Computed values

Compound, Symmetry, experimental value, Theory, Magnetization M [μB per atom]
CoPd3S, R-3c, -, DFT-PBEsol, 0.32
BaTi2O4, C2, -, r2SCAN+U, 0.14
ordered Mg0.25Hg0.75O, C2, -, r2SCAN+rVV10, 0.00
NaYFe2C4, Amm2, -, DFT-r2SCAN, 0.52
MnCuP, Pnma, -, DFT-r2SCAN, 0.00
Rh2WSn, Pmmn, -, DFT-r2SCAN, 0.00
La2NiMnO6, P21/m, "La2NiMnO6 (P21/c): net moment 0.495 μB/atom (roughly, at 5 K, from the saturation magnetisation, on a polycrystal)", r2SCAN+U, 0.00
NaSrSb, Pnma, -, r2SCAN+rVV10, 0.00